Computed values

- simple cubic antimony: DFT-PBEsol V/N 28.9 Å3/atom; vs experiment: volume 31.55 Å³/atom (diffraction)
- InGaO3 in R-3, No. 148, (0001) biaxial strain, ε = -2.4%: DFT-PBEsol V/N 10.9 Å3/atom; vs experiment: unstrained InGaO3 (P63/mmc): volume 11.42 Å³/atom (diffraction)
- Co2CuAl2 in R-3m, -3.6% biaxial strain in the (0001) plane: EAM (force field) V/N 12.7 Å3/atom
- NbCrAlC in P-6m2, No. 187: DFT-r2SCAN V/N 12.8 Å3/atom
- WMoGeSi3 in Amm2, No. 38, -0.75% strain applied along the [001] axis: PET-OMAD-S (machine-learned potential) V/N 13.6 Å3/atom
- Tl3NbSe4 in I-43m, No. 217, (110) biaxial strain, ε = -1%: DFT-PBE V/N 32.2 Å3/atom
- Ag3TaSe2Te2 in Cmm2, No. 35: PET-OMat-S (machine-learned potential) V/N 32.3 Å3/atom
- MnVCrO4 in C2/c, No. 15: PBE+U V/N 11.5 Å3/atom
- stannite copper manganese tin sulfide: DFT-PBEsol V/N 19.6 Å3/atom
- NiPdGeSi in Pm, No. 6, (100) biaxial strain, ε = -2%: MACE-MPA-0 (machine-learned potential) V/N 14.0 Å3/atom
- MnZnO3 in R32, No. 155: DFT-PBEsol V/N 9.6 Å3/atom
- In2PAs in Cm: rSCAN V/N 27.0 Å3/atom